Computed values

Compound	Symmetry	lab value	Method	Bulk modulus K [GPa]
LaBN₂	P1̄	-	r2SCAN+rVV10	133
La₅Ga₂Bi	I4/mcm	-	DFT (r2SCAN)	42
Pr₂BiO₂	I4/mmm	-	DFT (r2SCAN)	67
hexagonal perovskite Ba₅Nb₄O₁₅	-	-	DFT (r2SCAN)	122
ordered ZnTe₀.₁₂₅Se₀.₈₇₅	F4̄3m	-	DFT (r2SCAN)	63
ordered In₀.₇₅Ga₀.₂₅N	Cm	-	DFT (r2SCAN)	150
Zr₃InC₂ MAX phase	-	-	DFT (r2SCAN)	147
MoCoB	Pnma	-	DFT (r2SCAN)	329
V-phase Sc₂AlSi₂	-	-	DFT (r2SCAN)	108
HfTaAlC	P6̄m2	-	r2SCAN+rVV10	180
C40 tantalum disilicide	-	bulk modulus 192.5 GPa (295 K, resonant ultrasound spectroscopy)	DFT (r2SCAN)	196
Zr2CdIn3	Cmmm	-	DFT (r2SCAN)	92